Simulation summary

formula & space group & system & functional & remark & result & experiment \\
\hline
SmSbTe & P4/nmm, No. 129 & (100) surface plane, top layer SmSbTe, then SmSbTe & r2SCAN+rVV10 & - & surface energy 1.0 J/m² & - \\
LaAs$_2$ & P2$_1$/c, No. 14 & interstitial H atom & r2SCAN+rVV10 with HSE06 band edges & further charges may be stable & transition level above valence band (+1/-1) 0.38 eV; transition level below conduction band (+1/-1) 0.02 eV & - \\
Ca$_3$AsCl$_3$ & Pm-3m, No. 221 & S atom occupying a Cl lattice site, at the chemical potential limit most favorable to the defect & r2SCAN+rVV10 with HSE06 band edges & further charges may be stable & formation energy with Fermi level in mid gap 0.79 eV & - \\
Ru$_2$NdP$_2$ & I4/mmm, No. 139 & - & r2SCAN & - & nearest neighbours (Ru–P) 2.32 Å; nearest neighbours (Nd–P) 3.19 Å & - \\
IrSrTeO$_6$ & P312, No. 149 & (10-10) surface plane, top layer Te, then 2 O, from the bulk band edges & HSE06 & - & electron affinity 4.3 eV & - \\
CaAl2Te4 & P4/nbm & Tm on Ca's site & r2SCAN+rVV10 with HSE06 band edges & further charges may be stable; 4f levels left out & transition level above valence band (+1/0) 1.95 eV; transition level below conduction band (+1/0) 0.03 eV & - \\
chalcopyrite AlLiTe$_2$ & - & Al monovacancy, at the chemical potential limit most favorable to the defect & r2SCAN+rVV10 with HSE06 band edges & - & formation energy with Fermi level in mid gap 1.72 eV & - \\
tetragonal SrSnO3 & I4/mcm & (001) surface, ending in SrO over SnO2 and, on the other side, ending in SnO2 over SrO & r2SCAN & - & mean surface energy 1.30 J/m²; filled surface states above valence top 0.16 eV; empty surface states below conduction bottom 0.81 eV; mean tensile surface stress averaged over directions 1.9 N/m & - \\
rock-salt TaN & - & neutral N monovacancy, under nitrogen-rich conditions & r2SCAN & Another defect let the crystal relax to a form that is 58 meV per atom lower, so the crystal is unstable at 0 K, and these numbers are for the undistorted form & defect formation energy -0.9 eV & - \\
8H-CdI2 & P3m1 & - & r2SCAN+rVV10 & - & volume 36 Å³ per atom & CdI2 (R-3m): volume 35.47 Å³/atom (diffraction) \\
alpha-GaN & - & Al atom occupying a Ga lattice site adjacent to a Cd atom occupying a Ga lattice site & HSE06 & - & transition level above valence band (0/-1) 0.47 eV; transition level below conduction band (0/-1) 2.73 eV & - \\
1T-VSe2 & P-3m1 & dilute Sr solute & r2SCAN+rVV10 & it replaces Se; with a chemical potential of -0.01 eV for the replaced atom & heat of solution from its element -3.11 eV & - \\
GaCdSbS & R3m, No. 160 & neutral Sb monovacancy, under antimony-rich conditions & r2SCAN+rVV10 & - & defect formation energy 3.2 eV & - \\
SeS & P1, No. 1 & (001) surface plane, top layer half a plane of Se, then S, Se and Se, from the bulk band edges & HSE06 & - & electron affinity 3.4 eV & - \\
β-Ga$_2$O$_3$ & - & Sb atom occupying a Ga lattice site, Wyck. 4i, x/a = 0.34, y/b = 0, z/c = 0.19 & r2SCAN with HSE06 band edges & - & unpaired electrons (charge +2) 0.00; unpaired electrons (charge +1) 1; unpaired electrons (charge 0) 0.00 & - \\
Ir$_2$Co$_{13}$ & P-1, No. 2 & (1-21) surface plane, top layer Ir2Co13, then Ir2Co13 & r2SCAN & - & moment within spheres of topmost atoms (Co) 2.04 μB; moment within spheres of topmost atoms (Ir) 0.77 μB & - \\
ordered ferroelectric Hf$_{0.5}$Zr$_{0.5}$O$_2$ & - & diffusion of interstitial N, q=+3 & RPA+ on r2SCAN's orbitals & this method missed its lab check & migration barrier (along [1 -1 0]) 1.12 eV & - \\
Ga$_4$CdP$_4$S & R3m, No. 160 & Co atom occupying a Ga lattice site, site 3a: 0 0 0.2 & HSE06 & - & transition level above valence band (-1/-2) 2.16 eV; transition level below conduction band (-1/-2) 0.20 eV & - \\
SrY2Si3O10 & P-1 & interstitial H, in the growth that favours it most & r2SCAN with HSE06 band edges & - & formation energy with Fermi level in mid gap 1.09 eV & - \\
BN & - & Cl migration by the interstitial mechanism, hexagonal, charge -1 & RPA+ on r2SCAN's orbitals & this method missed its lab check & migration barrier (within the (0 0 1) plane) 0.25 eV & - \\
Y2AgAu3Al4 & P-4m2 & (001) surface, ending in half a plane of AgAu over Al & r2SCAN & - & tensile surface stress averaged over directions 1.7 N/m & - \\
Co$_2$CaGe$_2$ & I4/mmm, No. 139 & (103) surface plane, top layer Co, then Ge & r2SCAN & - & outer atoms move out from slab middle (Co) -0.28 Å & - \\
Ag$_2$P$_2$O$_7$ & C2/m, No. 12 & (11-1) surface plane, top layer O, then O & r2SCAN & - & surface energy 0.5 J/m² & - \\
Mg$_2$SiO$_4$ & Cmc2$_1$, No. 36 & antisite Si on the Mg sublattice, site 4a: 0 0.36 0.17 & HSE06 & further charges may be stable & transition level above valence band (+2/0) 5.26 eV; transition level below conduction band (+2/0) 1.49 eV & - \\
Dion–Jacobson Ta$_3$Ba$_2$CsO$_{10}$ & - & antisite Ba on the Cs sublattice & HSE06 & - & transition level above valence band (+1/0) 3.38 eV; transition level below conduction band (+1/0) 0.00 eV & - \\
Mo$_3$Te$_2$Se$_2$S$_2$ & P3m1, No. 156 & (0001) surface plane, top layer Se, then Mo, Se and S and, on the other side, top layer Te, then Mo, Te and S & r2SCAN+rVV10 & - & mean surface energy 0.13 J/m²; cleavage energy 16.8 meV/Å²; mean tensile surface stress averaged over directions 0.0 N/m & - \\
hexagonal La2O3 & P-3m1 & N on O's site next to N on O's site & PBE0 & the host may rearrange around N_O–N_O(+8); N_O–N_O(+8) may not be converged; N_O(+4) may not be converged; a level of N_O–N_O may be missing & binding energy (positive if they attract) (N_O(+4) + N_O(+4) → N_O–N_O(+8)) -0.84 eV & - \\
4H-SiC & P63mc & Sb on C's site, site 2b at 1/3 2/3 0.44, in the growth that favours it most & r2SCAN with HSE06 band edges & further charges may be stable & formation energy with Fermi level at valence band top (charge +1) 4.98 eV; formation energy with Fermi level at valence band top (charge 0) 8.02 eV & - \\
perovskite UNaO$_3$ & - & (100) surface plane, top layer 2 O, then NaO & r2SCAN+U & - & filled surface states above valence top 0.38 eV; tensile surface stress averaged over directions -0.2 N/m & - \\
sinoite (Si$_2$N$_2$O) & - & B atom occupying a Si lattice site adjacent to an interstitial H atom & r2SCAN & B_Si–H_i(-2) is lower with its parts further apart & binding energy (positive if they attract) (B_Si(-1) + H_i(-1) → B_Si–H_i(-2)) -0.66 eV & - \\
Cu$_2$Te$_2$O$_5$Cl$_2$ & P-4, No. 81 & (001) surface plane, top layer Cu$_2$O$_2$, then 2 Cl, from the bulk band edges & r2SCAN & - & ionization potential 7.1 eV & - \\
beta-YF$_3$ & - & native F interstitial, at the chemical potential limit most favorable to the defect & r2SCAN with HSE06 band edges & - & formation energy with Fermi level at valence band top (charge +1) 1.22 eV; formation energy with Fermi level at valence band top (charge 0) 2.61 eV; formation energy with Fermi level at valence band top (charge -1) 5.51 eV & - \\